Compound; Space group; System; measured; Method; Remark; Work function Φ [eV]
Rh; Fm-3m; (111) surface, 15.4 Å slab, relaxed in the 1×1 cell, cut between atomic planes 2.19 Å apart; work function = 5.6 eV ((111) face); DFT (r2SCAN); -; 5.13
tantalum disilicide (TaSi2); P6422; (10-12) surface, outer planes as cut: TaSi/Ta/TaSi/Si at depths of 0.0/0.5/0.9/1.3 Å; TaSi2 (P6222): work function = 4.71 eV (298 K); rev-vdW-DF2; not checked against measurements; 4.17
tungsten disilicide (WSi2); -; (3 2 -3) face, C11b structure, unreconstructed, vicinal to (110); -; r2SCAN+rVV10 on rescaled PBEsol geometries; not checked against measurements; 4.42
vanadium disilicide (VSi2); P6222; (10-10) surface, outer planes as cut: Si2/V/Si2/Si at depths of 0.0/0.6/1.3/1.9 Å; VSi2 (P6222): work function = 3.2 eV (298 K); optB88-vdW//rev-vdW-DF2; not checked against measurements; 4.91
nickel monoaluminide (NiAl); Pm-3m; (2 2 -1) face, unreconstructed, vicinal to (110), second most stable step-edge termination (PBEsol, mid-range chemical potentials), lowest-coordinated atom 7-fold Ni, deficit of 0.5 Al atoms per period relative to bulk plus terraces; -; DFT-PBEsol; not checked against measurements; 4.68
IrAl; Pm-3m; (111) surface, outer planes as cut: Al/Ir/Al/Ir at depths of 0.0/0.9/1.7/2.6 Å; -; optB88-vdW//rev-vdW-DF2; not checked against measurements; 4.77
rhodium silicide (RhSi); Pnma; (110) surface, outer planes as cut: Si/Si/Rh/Rh at depths of 0.0/0.4/0.8/0.9 Å, axes: 5.6 × 3.1 × 6.4 Å; -; RPBE//rev-vdW-DF2; not checked against measurements; 4.50
titanium disilicide (TiSi2); Fddd; (111) surface, outer planes as cut: Si/Si/Ti/Ti at depths of 0.0/0.9/1.3/2.2 Å, axes: 4.8 × 8.3 × 8.5 Å; TiSi2 (Fddd): work function = 3.95 eV; optB88-vdW//rev-vdW-DF2; not checked against measurements; 4.66
trimolybdenum silicide (Mo3Si); Pm-3n; (111) surface, outer planes as cut: Si/Mo3/Si/Mo3 at depths of 0.0/0.7/1.4/2.1 Å; -; rev-vdW-DF2; not checked against measurements; 4.58
nickel monosilicide (NiSi); Pnma; (101) surface, outer planes as cut: Si/Si/Si/Si at depths of 0.0/0.6/1.4/2.0 Å, axes: 5.2 × 3.4 × 5.6 Å; NiSi (Pnma): work function = 4.82 eV; r2SCAN+rVV10//rev-vdW-DF2; not checked against measurements; 4.90
ruthenium (Ru); P63/mmc; (10-15) surface, outer planes as cut: Ru/Ru/Ru/Ru at depths of 0.0/0.1/0.8/0.9 Å; Ru (hcp, P63/mmc): work function = 4.52 eV (photoelectric); rev-vdW-DF2; not checked against measurements; 4.85
vanadium trialuminide (VAl3); I4/mmm; (103) surface, outer planes as cut: Al/Al/V/Al at depths of 0.0/0.6/1.1/1.7 Å, axes: 3.8 × 3.8 × 8.3 Å; -; RPBE//rev-vdW-DF2; not checked against measurements; 4.26
Pd2Si; P-62m; (0001) surface, outer planes as cut: Pd3Si2/Pd3Si/Pd3Si2/Pd3Si at depths of 0.0/1.7/3.5/5.2 Å; Pd2Si (P-62m): work function = 5.1 eV (approximate mid-value of reported values); rev-vdW-DF2; not checked against measurements; 4.70
Ta(110) under 3% of biaxial tension; -; -; -; DFT-PBEsol; -; 4.77
two-monolayer pseudomorphic Ni film on Co(0001); -; -; -; r2SCAN+rVV10; the added element's arrangement is assumed; 4.99
NH/TiN(111) (1 ML, bulk-continuation N sites); -; -; -; RPBE on r2SCAN+rVV10 geometries; an idealized termination; 2.39
molybdenum (Mo); Im-3m; (322) surface, stepped surface with (211) terraces, unreconstructed; Mo (Im-3m): work function = 4.28 eV (contact potential); r2SCAN+rVV10 on rescaled PBEsol geometries; not checked against measurements; 4.07
zirconium disilicide (ZrSi2); Cmcm; (100) surface, axes: 3.7 × 14.8 × 3.7 Å; ZrSi2 (Cmcm): work function = 3.95 eV; rev-vdW-DF2; not checked against measurements; 4.56
platinum silicide (PtSi); Pnma; (100) surface, outer planes as cut: Si/Si/Pt/Pt at depths of 0.0/0.8/1.8/1.9 Å, axes: 5.7 × 3.6 × 6.0 Å; PtSi (Pnma): work function = 5.4 eV (approximate mid-value of reported values); RPBE//rev-vdW-DF2; not checked against measurements; 4.93
IrSi; Pnma; (111) surface, outer planes as cut: Si/Ir/Si2/Ir at depths of 0.0/0.2/0.3/0.5 Å, axes: 5.6 × 3.3 × 6.3 Å; IrSi (Pnma): work function = 5.08 eV (photoemission in UHV); optB88-vdW//rev-vdW-DF2; not checked against measurements; 4.83
hafnium monosilicide (HfSi); Pnma; (101) surface, outer planes as cut: Hf/Si/Si/Si at depths of 0.0/0.1/0.4/1.2 Å, axes: 6.9 × 3.8 × 5.2 Å; -; RPBE//rev-vdW-DF2; not checked against measurements; 3.97
Al3Ti; I4/mmm; (101) surface, outer planes as cut: Al/Al/Ti/Al at depths of 0.0/0.9/1.8/2.6 Å, axes: 3.8 × 3.8 × 8.6 Å; -; optB88-vdW//rev-vdW-DF2; not checked against measurements; 4.15
graphene under 3% of biaxial tension; -; -; -; rev-vdW-DF2; -; 4.64
pentatitanium trisilicide (Ti5Si3); P63/mcm; (10-10) surface, outer planes as cut: Ti2Si2/Ti2/Ti2/Si2 at depths of 0.0/1.6/2.2/2.5 Å; Ti5Si3 (P63/mcm): work function = 3.71 eV; RPBE//rev-vdW-DF2; not checked against measurements; 3.78